We ran DFT (r2SCAN) on Ca5Ge2As6 in Pbam and found that its V/N is 24.3 Å³/atom.
We ran DFT (r2SCAN) on LiGaSi2O6 clinopyroxene in C2/c, no. 15 and found that its V/N is 10.2 Å³/atom. When LiGaSi2O6 (C2/c) is measured, the volume is 10.13 Å³/atom (323 K, diffraction).
When Sr3Ni2Si3 in Cmcm is calculated with DFT (r2SCAN), the V/N is 22.1 Å³/atom.
We ran r2SCAN+rVV10 on Tl2LaInCl6 in P21/c, no. 14 and found that its V/N is 31.8 Å³/atom.
We ran DFT (r2SCAN) on Ni2RhTe2 in P21/m, no. 11 and found that its V/N is 18.4 Å³/atom.
We ran r2SCAN+rVV10 on SrCa2Zn2Si2 in R-3m, no. 166 and found that its V/N is 26.0 Å³/atom.
We ran r2SCAN+rVV10 on Tl3BSe3 in P21/m, no. 11 and found that its V/N is 27.1 Å³/atom. When it is measured, the volume is 27.18 Å³/atom (diffraction).
We ran DFT (r2SCAN) on MgAgInGa in R3m, no. 160 and found that its V/N is 20.9 Å³/atom.
When ZrCo6Ge6 in Immm, no. 71 is calculated with DFT (r2SCAN), the V/N is 12.9 Å³/atom. As measured, ZrCo6Ge6 (P6/mmm) has a volume of 13.32 Å³/atom (diffraction).
When Au6In2Sn in C2/m, no. 12 is calculated with DFT (r2SCAN), the V/N is 20.0 Å³/atom.
When BaIrO2 in Cmcm, no. 63 is calculated with DFT (r2SCAN), the V/N is 17.3 Å³/atom.
We ran DFT (r2SCAN) on Mg2NiAl3 in P63/mmc, no. 194 and found that its V/N is 16.2 Å³/atom.
We ran DFT (r2SCAN) on CdCrPuO6 in P-31c, no. 163 and found that its V/N is 12.6 Å³/atom.
We ran DFT (r2SCAN) on Ca8N4Se in F-43m and found that its V/N is 23.0 Å³/atom.
When CaSc5Ga6 in C2/m is calculated with DFT (r2SCAN), the V/N is 19.4 Å³/atom.
We ran DFT (r2SCAN) on Ba4Sn3O10 in Cmce, no. 64 and found that its V/N is 16.4 Å³/atom.
When Li2ZnFe(PO4)2 in P21/m, no. 11 is calculated with r2SCAN+U, the V/N is 10.2 Å³/atom.
When C15H16O5 in P-1 is calculated with r2SCAN+rVV10, the V/N is 8.6 Å³/atom.
We ran DFT (r2SCAN) on Li2CaAl2Ge2 in R-3m, no. 166 and found that its V/N is 18.4 Å³/atom.
When B4H10 in P21/c, no. 14 is calculated with r2SCAN+rVV10, the V/N is 8.1 Å³/atom.
When CsK3Zn2H8 in P-3m1 is calculated with DFT (r2SCAN), the V/N is 19.8 Å³/atom.
We ran r2SCAN+rVV10 on C17H13BrN4O2S in P-1, no. 2 and found that its V/N is 10.2 Å³/atom.
When Ca6RhPd5 in Cmmm is calculated with DFT (r2SCAN), the V/N is 21.1 Å³/atom.
When Ti4Al2CO in P-3m1, no. 164 is calculated with DFT (r2SCAN), the V/N is 13.4 Å³/atom.
We ran DFT (r2SCAN) on LaAuGa2 in Cmcm and found that its V/N is 21.0 Å³/atom.
We ran r2SCAN+rVV10 on LaRuSb3 in Pbcm, no. 57 and found that its V/N is 24.8 Å³/atom.
When formic acid (CH2O2) is calculated with r2SCAN+rVV10, the V/N is 9.1 Å³/atom.
When MgTi2 in Cmcm, no. 63 is calculated with DFT (r2SCAN), the V/N is 18.8 Å³/atom.
We ran DFT (r2SCAN) on Sr2PdAuGa4 in Amm2, no. 38 and found that its V/N is 22.1 Å³/atom.
We ran DFT (r2SCAN) on CdThV2O8 in I-4m2 and found that its V/N is 14.0 Å³/atom.
When La3Co2Ge4 in C2/m, no. 12 is calculated with DFT (r2SCAN), the V/N is 21.6 Å³/atom.
We ran r2SCAN+rVV10 on Ba2OBrF in P3m1 and found that its V/N is 26.0 Å³/atom.